DFT results

compound	space group	case	functional	remark	result	experimental value
Cd3Sn2Se2Te3	C2/m	(001) plane strained biaxially by -1.5%	r²SCAN	-	a-axis length 13.97 Å; b-axis lattice constant 4.262 Å; unit cell dimension c 10.65 Å; density ρ 6.745 g/cm³; average nearest-neighbor distance ⟨d_NN⟩ 2.868 Å; minimum first-shell coordination distance d_min of Cd 2.831 Å	-
Tl2CdSiS4	I-42m	-	HSE	doubtful: it includes the strain energy of another functional's geometry	ΔH_f -0.63 eV atom⁻¹	-
MnCo2Pb	Fm-3m	uniaxial strain ε = -0.75% along [001]	GGA-PBEsol	-	density ρ 11.69 g/cm³; average nearest-neighbor distance ⟨d_NN⟩ 2.598 Å; minimum first-shell coordination distance d_min of Co 2.598 Å; distance from Co to its farthest first-shell neighbor 2.598 Å; average transverse strain 0.298 %	-
TaTi2Se4Te2	P3m1	(0001) plane strained biaxially by -2%	r2SCAN+D3(BJ)	-	ε_⊥ (normal to the (0001) plane) 0.924 %	-
rock salt ZrN	-	-	vdW-DF	-	ΔH_f -1.96 eV atom⁻¹	formation enthalpy = -365.5 kJ/mol (298 K)
Ca2ZrPbO6	P21/c	-	r2SCAN+rVV10	doubtful: it includes the strain energy of another functional's geometry	ΔH_f -2.87 eV atom⁻¹	-
GeSi8C	R3m	in the unit cell of SnSi8C	r2SCAN+SOC	-	average DOS within approximately ±0.2 eV of the Fermi level 0.035 states/eV per atom	-
Rb2MgHgF6	Fm-3m	-	DFT-LDA	-	Voigt–Reuss–Hill shear modulus 26.90 GPa; Hill Young's modulus E_H 72.38 GPa; C11 130.8 GPa; C12 51.42 GPa; C44 20.63 GPa	-
Cs6RbKHg4P4	Cm	-	GGA-PBEsol	doubtful	directionally averaged hole effective mass (harmonic mean) 1.508 mₑ	-
ZrO2	Pnma	in the unit cell of TiO2	HSE	-	computed smallest valence-to-conduction band gap at the same k-point 6.375 eV	unstrained ZrO2 (monoclinic, P21/c): smallest direct gap = 5.3 eV (electron energy loss spectroscopy)
Sr3RuFe2Se9	P-3m1	-	HSE	doubtful	maximum site-projected spin moment 3.447 μB	-
Mg2Cd3S3Se2	Imm2	uniaxial strain ε = +0.5% along [001]	GGA-PBEsol	-	atomic volume 25.2 A^3/atom	-
AlB2As3	P63mc	-	r²SCAN	-	atomic volume 16.6 A^3/atom	-
Ti8Fe6IrRh	I4/mmm	-	r²SCAN	doubtful	atomic volume 13.6 A^3/atom	-
Au3Mg	I4/mmm	+2% axial strain along [001] at fixed cross-section	MACE-MPA-0 (machine-learned potential)	-	E_strain 2.925 meV atom⁻¹; uniaxial stress (+ tensile, − compressive) 2.570 GPa	-
rhombohedral LaGaO3	R-3c	+5.4% shear, axes [0001] and [1-100]	GGA-PBEsol	-	conduction-band effective mass 0.46 mₑ	-
AgAuZnSiTe4	I-4	-	evGW0@r2SCAN	-	computed smallest valence-to-conduction band gap at the same k-point 0.617 eV	-
ZrTiWTe6	P312	-	rev-vdW-DF2	-	average DOS within approximately ±0.4 eV of the Fermi level 0.621 states/eV per atom	-
Ga2Ti2O7	C2/m	-	DFT-LDA	-	conduction-band effective mass 1.27 mₑ	-
NiFe3O6	Cmmm	uniaxial strain ε = -4.5% along [001]	GGA-PBEsol	doubtful	E_strain 16.58 meV atom⁻¹; uniaxial stress (+ tensile, − compressive) -12.80 GPa	-
CrTiTaC3	Imm2	-	r²SCAN	-	average DOS within approximately ±0.2 eV of the Fermi level 0.286 states/eV per atom; spin polarization around the Fermi energy 36.82 %; maximum site-projected spin moment 2.451 μB	-
BiSbTe3	C2/m	-	MACE-MPA-0 (machine-learned potential)	doubtful: it includes the strain energy of another functional's geometry	ΔH_f -0.15 eV atom⁻¹	-
stannite Cu2CdSiTe4	I-42m	-4.5% biaxial strain in the (100) plane	GGA-PBEsol	-	computed bandgap 0.25 eV	-
Sc2Mo2BC2	P1	-	r²SCAN	-	ΔH_f -0.46 eV atom⁻¹	-